According to r²SCAN + spin-orbit coupling, electrons in Li2La2Si3 (space group Cmcm) (remark: The undoped crystal's own electrons and holes change the coefficient by 10 μV/K or more up to 10²⁰ per cm³ at 300 K, up to 10²¹ at 600 K and up to 10²¹ at 900 K, and the second set's often at heavier doping and lower temperature too. Those values hang on the overlap, and on giving electrons and holes the same relaxation time. r2SCAN can close a real gap) has a highest power factor normalised by the relaxation time at 300 K of 6.7 ×10¹⁰ W/(m K² s).
At the r²SCAN + spin-orbit coupling level, Cl6 Cr1 Ti1 Tl1 (space group No. 15) shows a magneto-crystalline anisotropy energy density K_MCA of 0.22 MJ/m³, a magnetic anisotropy energy (MAE) of 0.17 meV per magnetic atom, an anisotropy field of 2.3 T, a magnetic hardness parameter κ of 2.23 and a theoretical maximum energy product of 11 kJ/m³.
At the r2SCAN level, the 197Au Mössbauer spectrum of Pd2AuAs (space group Cmcm) shows a ΔEQ(Au) of 0.95 mm/s, a principal EFG component Vzz at the Au site of 8.70 ×10²¹ V/m² and a gold electric field gradient (EFG) asymmetry parameter of 0.43.
According to r²SCAN+rVV10, ZrSiO4(110)/SiO2(101) (I-42d) has a minimum atom–atom distance between film and substrate of 1.65 Å.
At the r2SCAN level, Ag2 Al2 S3 Te1 (space group No. 5) shows an Ag a-axis RMS displacement at 298 K of 0.174 Å, a root-mean-square displacement of silver atoms along b at 298 K of 0.183 Å, a root-mean-square displacement of silver along the c axis at 298 K of 0.156 Å, an Al a-axis RMS displacement at 298 K of 0.103 Å, a root-mean-square displacement of aluminum atoms along b at 298 K of 0.105 Å and a root-mean-square displacement of aluminum along the c axis at 298 K of 0.107 Å.
At the r2SCAN level, Ta5NbIr2 (space group P-4m2) shows a principal EFG component Vzz at the Ir site of 2.09 ×10²¹ V/m² and an iridium electric field gradient (EFG) asymmetry parameter of 0.73.
At the r²SCAN + spin-orbit coupling level, Co5 Fe1 (space group No. 123) shows a magneto-crystalline anisotropy energy density K_MCA of -0.31 MJ/m³ and a magnetic anisotropy energy (MAE) of -0.021 meV per magnetic atom.
According to r2SCAN, Pt1 Sr2 Zn1 (space group No. 38) has a principal EFG component Vzz at the Pt site of 14.9 ×10²¹ V/m² and a platinum electric field gradient (EFG) asymmetry parameter of 0.64.
At the r²SCAN + spin-orbit coupling level, Co2 Nb2 Pd1 (space group No. 127) shows a m_orb(Co) for M ∥ c of 0.030 μ_B.
According to r2SCAN, Ir1 Y1 Zn1 (space group No. 63) has a principal EFG component Vzz at the Ir site of 15.5 ×10²¹ V/m², an iridium electric field gradient (EFG) asymmetry parameter of 0.85, an absolute value of the nuclear quadrupole coupling constant of iridium of 307 MHz and a highest ν_NQR(Ir) of 171 MHz.
According to HSE06, K3NaV2Cl9 (space group C2/m) has a calculated bandgap of 0.54 eV.
According to r²SCAN+rVV10, Ba2CuGa (space group Cm) has a resistivity × MFP, worst axis of 112 ×10⁻¹⁶ Ω m² and a spin polarization of the current of -8 %.
At the r2SCAN level, La2Mg6Ag3 (space group P-62m) shows a second-order elastic constant C11 of 56.8 GPa, a second-order elastic constant C12 of 35.1 GPa, a second-order elastic constant C13 of 46.0 GPa, a second-order elastic constant C33 of 43.7 GPa and a second-order elastic constant C44 of 17.0 GPa.
At the r²SCAN+rVV10 level, trigonal SiO2(01-11)/hexagonal CdS(11-20) shows a work of separation of 0.41 J/m^2.
According to r²SCAN + spin-orbit coupling, CrMn5Co6 (space group Immm) has a Cr orbital moment for magnetization along the a axis of -0.009 μ_B and a m_orb(Cr) for M ∥ c of -0.013 μ_B.
According to LAK, Cl3 Zr1 (space group No. 193) has a volume per atom of 27.0 Å³/atom. Measurements on Cl3 Zr1 (C2/m) find a volume of 40.84 Å³/atom (diffraction).
According to r²SCAN+rVV10, RbAuNpSe3 (space group Cmcm) has a magnetization M of 0.00 μ_B/atom.
According to r²SCAN+rVV10, Bi2 Sc3 Te1 (space group No. 12) has an energy above the convex hull of 20 meV atom⁻¹.
At the r²SCAN+rVV10 level, In(101) on top of KCl(001) (rock salt structure) shows an interfacial spacing d of 3.42 Å.
According to r²SCAN + spin-orbit coupling, Co1 Nb1 Pt2 (space group No. 59) has a magneto-crystalline anisotropy energy density K_MCA of 1.04 MJ/m³ and a magnetic anisotropy energy (MAE) of 0.38 meV per magnetic atom.
At the r2SCAN level, Au1 Hf1 Zn1 Zr1 (space group No. 38) shows a hafnium electric field gradient (EFG) asymmetry parameter of 0.55 and a highest ν_NQR(Hf) of 184 MHz.
At the r2SCAN level, the 197Au Mössbauer spectrum of LaAu2ZnSi (space group I-4m2) shows a ΔEQ(Au) of 1.44 mm/s, a principal EFG component Vzz at the Au site of 12.5 ×10²¹ V/m² and a gold electric field gradient (EFG) asymmetry parameter of 0.73.
At the r²SCAN + spin-orbit coupling level, Ir2 Ni1 Rh1 (space group No. 25) shows a magneto-crystalline anisotropy energy density K_MCA of 1.68 MJ/m³ and a magnetic anisotropy energy (MAE) of 0.55 meV per magnetic atom.
According to HSE06 + spin-orbit coupling, hole transport in Al1 Mg1 S7 Y3 (space group No. 173) has a highest power factor normalised by the relaxation time at 900 K of 24 ×10¹⁰ W/(m K² s).
At the r²SCAN + spin-orbit coupling level, n-type conduction in Ba3 La1 S6 Sc1 (space group No. 167) shows an absolute Seebeck coefficient S(T = 600 K) at doping level N = 1e+21 cm⁻³ of -110 μV/K.
According to r2SCAN, Al2 La6 Pd1 (space group No. 189) has a principal EFG component Vzz at the Pd site of 12.3 ×10²¹ V/m², a palladium electric field gradient (EFG) asymmetry parameter of 0.02, an absolute value of the nuclear quadrupole coupling constant of palladium of 197 MHz, a highest ν_NQR(Pd) of 59.0 MHz, a principal EFG component Vzz at the Al site of 2.88 ×10²¹ V/m² and an aluminum electric field gradient (EFG) asymmetry parameter of 0.07.
According to r²SCAN + spin-orbit coupling, Ag3 Br2 F6 Ru1 (space group No. 12) has an orbital contribution to the Ru magnetic moment with spins oriented along [−0.13 0 1] of -0.015 μ_B and a Ru orbital moment for magnetization along the b axis of -0.004 μ_B.
At the r2SCAN level, recoil-free γ-ray resonance absorption by iridium-193 in Ir1 Rh3 (space group No. 65) shows a ΔEQ(Ir) of -0.35 mm/s, a principal EFG component Vzz at the Ir site of -2.21 ×10²¹ V/m² and an iridium electric field gradient (EFG) asymmetry parameter of 0.40.
According to r²SCAN+rVV10, the neutral point defect V_S in Bi1 F1 S2 Sr1 (space group No. 129) (Wyckoff 2c, x = 0.25, y = 0.25, z = 0.39, sulfur-rich) has a formation energy without structural relaxation of 2.30 eV.
According to r²SCAN + spin-orbit coupling, Fe1 Mn2 N1 Sn1 (space group No. 123) has a magneto-crystalline anisotropy energy density K_MCA of 0.31 MJ/m³, a magnetic anisotropy energy (MAE) of 0.042 meV per magnetic atom, an anisotropy field of 1.7 T, a magnetic hardness parameter κ of 1.34 and a theoretical maximum energy product of 43 kJ/m³.
At the r2SCAN level, Ce1 Cu2 O2 Se2 Y1 (space group No. 99) shows an E_form of -2.17 eV per atom.
At the r²SCAN + spin-orbit coupling level, Fe8 Nb1 Zr3 (space group No. 160) shows a m_orb(Nb) for M ∥ c of -0.011 μ_B and a Nb orbital moment for magnetization along the a axis of -0.012 μ_B.